Calculated properties

Q: What does hybrid DFT (HSE06) give for Ba2HgGe (Fm-3m) (remark: doubtful)?
A: The calculated direct band gap is 0.429 eV.

Q: What does DFT (LDA) give for SnS2 (I-42d)?
A: The calculated direct band gap is 1.711 eV.
When SnS2 (P-3m1) is measured, the smallest direct gap is 2.88 eV (optical measurement).

Q: What does hybrid DFT (HSE06) give for InPSSe3 (P1)?
A: The calculated direct band gap is 2.946 eV.

Task: estimate the hybrid DFT (HSE06) result for CaHgBr2 (R-3m).
Answer: calculated direct band gap 4.173 eV